First-principles data

We ran PET-OMat-S (machine-learned potential) on a neutral Ag-on-Pd antisite in PdAg3 (Pmmn) (32-atom cell, Pd-rich) and found that its defect formation enthalpy ΔH_f is 0.3 eV.

When the point defect Nb_V in TiV₂Co₉ (P4/mmm) (1 in 8) is calculated with r2SCAN meta-GGA, the unit-cell parameter a is 3.508 angstrom, the length of lattice vector c is 10.53 angstrom, the mean distance between the dopant and its 12 nearest neighbours is 2.518 angstrom and the volumetric strain based on volume per atom is 0.953 %.

We ran optPBE-vdW on TiIr₅ (Cmmm) (remark: doubtful: it includes the strain energy of another functional's geometry) and found that its formation energy is -0.5 eV atom⁻¹.

We ran HISS on CoPd₃Ni₄(100) surface (I4/mmm) (5.5 Å film) and found that its calculated bandgap is 0.0 eV.

When YbGa2Al2 (I4/mmm) is calculated with HSE06 hybrid DFT (remark: doubtful: it includes the strain energy of another functional's geometry), the formation energy is -0.4 eV atom⁻¹.

When the neutral point defect Alᵢ in InAlS₂ (I4/mcm) (32-atom cell, from the pure elements) is calculated with HSE06 hybrid DFT (remark: doubtful: it includes the strain energy of another functional's geometry), the defect formation enthalpy ΔH_f is 2.6 eV.

We ran DFT (PBEsol) on Cu₂SiSe₃ (Cmc2₁) and found that its frequency of the lowest Γ-point optical mode (negative values denote imaginary frequencies) is 47.54 cm⁻¹.

When Cs₂SrMnBr₆ (P3̄m1) is calculated with HISS, the calculated bandgap is 5.1 eV.

When Sc₆P₂S₃O (P1̄) is calculated with r2SCAN meta-GGA, the near-Fermi-level density of states (DOS, window half-width ≈ 0.4 eV) is 0.388 states/eV per atom.

We ran LDA+SOC on Hf substituting for Pd in B2 PdAl (Pm-3m) (1 in 16) (remark: doubtful) and found that its ΔE_sub is 2.3 eV.

We ran DFT (PBEsol) on Sc2In2S (R-3m) and found that its cell volume per atom is 22 Å3/atom.

We ran rSCAN on a neutral W vacancy (site 3 of 3) in VW3Se8 (Pmm2) (24-atom cell) and found that its spin polarization near the Fermi level is 8.19 % and its maximum local spin moment is 0.814 μB.

When RuZn₃(100) surface (I4/mmm) (5.6 Å film) is calculated with DFT (PBEsol), the surface energy σ is 1.9 J m-2.

When YRuSi(100) surface (P4/nmm) (14.6 Å film) is calculated with r2SCAN meta-GGA, the workfunction is 3.7 eV.

When Ga substituting for Si (site 2 of 4) in Pd3NiSi4 (Pm) (1 in 16) is calculated with DFT (PBEsol), the near-Fermi-level density of states (DOS, window half-width ≈ 0.4 eV) is 0.278 states/eV per atom.

When titanium monosilicide (C2/c) is calculated with DFT (PBEsol), the near-Fermi-level density of states (DOS, window half-width ≈ 0.4 eV) is 0.454 states/eV per atom, the G_H is 98.73 GPa, the Hill-averaged Young's modulus is 244.4 GPa, the Poisson's ratio (Hill) is 0.238, the polycrystalline longitudinal sound velocity is 8.127 km/s and the transverse wave speed c_T in a polycrystalline solid is 4.766 km/s. Measurements on TiSi (Pnma) find a Young's modulus of 255 GPa (polycrystal, nanoindentation at 50 mN).

When InGa₄P₄As(112̄0) surface (R3m) (7.9 Å film) is calculated with PBEsol+D3(BJ), the valence band maximum below the vacuum level is 5.2 eV.

We ran rev-vdW-DF2 on ditantalum nitride (P3̄1m) and found that its near-Fermi-level density of states (DOS, window half-width ≈ 0.4 eV) is 0.375 states/eV per atom.

We ran HSE06 hybrid DFT on DyCuSi (P63/mmc) and found that its near-Fermi-level density of states (DOS, window half-width ≈ 0.2 eV) is 0.239 states/eV per atom, its spin polarization near the Fermi level is 66.28 % and its maximum local spin moment is 5.064 μB.

When U₂MoWN₈ (I4/mmm) is calculated with HSE06 hybrid DFT, the near-Fermi-level density of states (DOS, window half-width ≈ 0.4 eV) is 0.230 states/eV per atom.

When ScNbP (Pnma) is calculated with DFT (PBEsol), the cell volume per atom is 17 Å3/atom.

We ran DFT-LDA on a neutral H interstitial in Ti6Bi2N (P-3m1) (27-atom cell) and found that its near-Fermi-level density of states (DOS, window half-width ≈ 0.4 eV) is 0.984 states/eV per atom.

We ran DFT (PBEsol) on a neutral N vacancy (site 2 of 3) in Mg3MoN4 (C2/m) (48-atom cell, from the pure elements) and found that its defect formation enthalpy ΔH_f is 3.1 eV.

We ran PET-MAD-S 1.6 (machine-learned potential) on Sr₂In₃GaS₈ (P222) and found that its transverse wave speed c_T in a polycrystalline solid is 2.274 km/s and its elastic Debye temperature θ_D is 255.2 K.